Computed values

HISS gives CaScTaAu2 [I-4m2] a volume per atom of 23.1 Å³ per atom.

PBEsol+DMFT predicts that K2PdClBr3 [Amm2] has a maximum long-time d-shell magnetic moment in the paramagnetic phase of 0.000 μ_B and a largest instantaneous d-shell moment m_inst of 0.803 μ_B.

r²SCAN+rVV10 predicts that K2MnCl4Br2 [I4/mmm] (+1.2% (001) biaxial strain) has a largest local spin magnetic moment μ_spin of 3.126 μ_B.

GGA-PBEsol predicts that PbZn4SSe4 [I-4m2] (remark: without LO-TO splitting) has a highest phonon wavenumber at q = 0 (without LO–TO splitting) of 288 cm⁻¹.

GGA-PBEsol predicts that AgHf2Ti [P4/mmm] has a D(E) averaged from about 0.2 eV below to about 0.2 eV above EF of 0.902 states/eV per atom, a mean magnitude of the group velocity on the Fermi surface of 2.650 10⁵ m/s, a shear modulus (VRH average) of 50.36 GPa, a VRH-averaged elastic modulus E of 132.7 GPa, a single-crystal elastic constant C11 of 195.3 GPa and a single-crystal elastic constant C12 of 56.19 GPa.

r²SCAN+rVV10 gives HfNbSe2Te2 [P-3m1] (remark: without LO-TO splitting) a highest phonon wavenumber at q = 0 (without LO–TO splitting) of 259 cm⁻¹.

r²SCAN gives Ba2AgSb [R3m] a volume per atom of 44.5 Å³ per atom.

GGA-PBEsol gives CrFe5Pd4 [Cmmm] (remark: doubtful) a computed energy gap of 0.00 eV.

HSE predicts that MgWRh2 [P4/mmm] (+4.5% biaxial strain in the (100) plane, other dimensions held) has a computed energy gap of 0.00 eV.

MACE-MPA-0 (machine-learned potential) gives Ca3Hg2Ga [P4/mmm] (remark: without LO-TO splitting) a highest phonon wavenumber at q = 0 (without LO–TO splitting) of 159 cm⁻¹.

HSE gives Ga3AlPAs3 [Pmm2] (+0.5% (001) biaxial strain) a computed energy gap of 1.90 eV.

MS-B86bl gives TiPtGe [P-6m2] an E_f of -0.87 eV atom⁻¹.

r²SCAN gives ZrV2B6 [P6/mmm] a volume per atom of 8.7 Å³ per atom.

PET-OMat-S+D3(BJ) (machine-learned potential) gives In4Se5S [Cm] (+2.4% uniaxial deformation along [010], cell otherwise fixed) (remark: without LO-TO splitting) a highest phonon wavenumber at q = 0 (without LO–TO splitting) of 276 cm⁻¹.

SG4 gives Fr2RbH3 [I4/mmm] (ε_biax = -3% in the (100) plane, all other strains zero) (remark: without LO-TO splitting) a highest phonon wavenumber at q = 0 (without LO–TO splitting) of 672 cm⁻¹.

HSE predicts that AgAl [Cmme] (remark: doubtful) has a D(E) averaged from about 0.2 eV below to about 0.2 eV above EF of 0.219 states/eV per atom.

PET-OMAD-S (machine-learned potential) predicts that Au3Al2 [I4/mmm] has a lowest ω_opt(Γ) (< 0 if imaginary) of 31.95 cm⁻¹.

CAM-B3LYP+SOC gives Na2SnTeO6 [R-3] a lowest ω_opt(Γ) (< 0 if imaginary) of 64.58 cm⁻¹.

HSE gives MgZn5S3Se3 [P3m1] (+2.4% biaxial strain in the (0001) plane, other dimensions held) a computed energy gap of 2.65 eV.

r²SCAN+rVV10+SOC predicts that LaRhSi3 [I4mm] has an E_f of -0.88 eV atom⁻¹.

GGA-PBEsol predicts that CaGeO3 perovskite [Pnma] (+1% uniaxial strain along [001]) has a volume per atom of 10.4 Å³ per atom. As measured, unstrained CaGeO3 (Pnma) has a volume of 10.32 Å³/atom (diffraction).

r²SCAN predicts that LuAu4Sn [P6/mmm] has an E_f of -0.43 eV atom⁻¹.

r²SCAN predicts that cubic potassium tantalate (uniaxial [111] strain of -2%) (remark: without LO-TO splitting) has a highest phonon wavenumber at q = 0 (without LO–TO splitting) of 550 cm⁻¹. In the lab, unstrained KTaO3 (Pm-3m) shows a highest zone-centre phonon of 546 cm⁻¹ (single crystal, 300 K, hyper-Raman scattering).

HISS gives In4NPAs2 [R3m] (uniaxial [1-100] strain of +2%) a D(E) averaged from about 0.2 eV below to about 0.2 eV above EF of 0.028 states/eV per atom, an E(ε) − E(0) of 2.188 meV atom⁻¹ and a uniaxial normal stress (compression negative) of 1.466 GPa.